First-principles data

* tetragonal ordered BaZr₀.₅Ti₀.₅O₃ [P4/mmm, no. 123], biaxially strained by +2% in the (110) plane, cell otherwise fixed: PBE average in-plane stress (tensile positive) 6.700 GPa
* hexagonal AlCu [P6̄m2, no. 187], uniaxial [11̄00] strain of +1%: MACE-MPA-0 (machine-learned potential) volume per atom 13.6 A^3/atom [experiment: unstrained AlCu (C2/m): volume = 14.03 Å³/atom (diffraction)]
* monoclinic ordered GeS₀.₂₅Se₀.₅Te₀.₂₅ [Pm, no. 6], Pm ordered phase, 44% dissimilar pairs: r2SCAN+rVV10 lattice constant a 4.561 Å, b-axis length 3.847 Å, c 11.05 Å, theoretical density 5.210 g/cm3, average nearest-neighbor distance ⟨dNN⟩ 2.525 Å
* rhombohedral ordered ZnSn₀.₅Si₀.₂₅Ge₀.₂₅O₃ [R3, no. 146]: r2SCAN+rVV10 volume per atom 10.0 A^3/atom